| Compound | Space group | System | experimental value | Functional | Remark | Result |
|---|---|---|---|---|---|---|
| Ag1 Ca4 Cu1 N2 (010) | No. 38 | 5.3 Å film | - | HSE06 | doubtful: it includes the strain energy of another functional's geometry | surface energy σ 1.17 J/m2 |
| C5 Si4 W1 | No. 160 | tin incorporated on the silicon sublattice (site 4 of 4), 1 in 16 | - | optB88-vdW | doubtful: the cells may differ in a second way, such as a distortion that only some of them made, so their differences needn't come from the stated change | average DOS within approximately ±0.4 eV of the Fermi level 0.233 states/eV per atom |
| Au4 Cu3 In1 Sn4 | No. 12 | - | - | r²SCAN+SOC | doubtful: it includes the strain energy of another functional's geometry | enthalpy of formation -0.03 eV per atom |
| ordered Hg₀.₅Zn₀.₅S | - | film with its surfaces parallel to the (112̄0) planes, about 8 Å thick (on the ordered crystal's own axes) | - | GGA-PBEsol | - | ionization energy 5.87 eV |
| Ag1 As1 O4 Zn1 (100) | No. 82 | 12.4 Å film | - | TASK | - | electron affinity (EA) 4.24 eV |
| ordered Hf₀.₅Ti₁.₅C | No. 194 | neutral carbon self-interstitial, 48-atom cell | - | HISS | doubtful: the cells may differ in a second way, such as a distortion that only some of them made, so their differences needn't come from the stated change | average DOS within approximately ±0.4 eV of the Fermi level 0.354 states/eV per atom |
| B-Ta2O5 | C2/c | Na substituting for Ta, 1 in 8 | - | GGA-PBEsol | - | substitution energy 13.04 eV |
| Co1 In4 | No. 221 | - | - | GGA-PBEsol | - | V/N 23.8 Å3/atom |
| Ga1 In1 O4 Zn1 | No. 160 | bismuth incorporated on the indium sublattice, 1 in 4 | undoped Ga1 In1 O4 Zn1 (R-3m): band gap = 3.27 eV (powder, optical gap) | TPSSh | - | calculated largest energy gap near the Fermi level 1.944 eV; calculated gap between the highest occupied and lowest unoccupied levels 1.944 eV |
| As1 Y1 Zr1 (100) | No. 129 | 4.1 Å film | - | vdW-DF-cx | - | average DOS within approximately ±0.2 eV of the Fermi level 1.752 states/eV per atom |
| wolframite InNbO₄ | - | strontium incorporated on the niobium sublattice, 1 in 4 | - | r²SCAN | - | total magnetic moment per cell 3 μ_B; maximum local spin moment 0.669 μ_B |
| Ge8 Si3 Sn1 | No. 25 | neutral vacancy on the germanium sublattice (site 6 of 8), 24-atom cell, from the pure elements | - | PET-MAD-S 1.6 (machine-learned potential) | - | E_f 1.91 eV |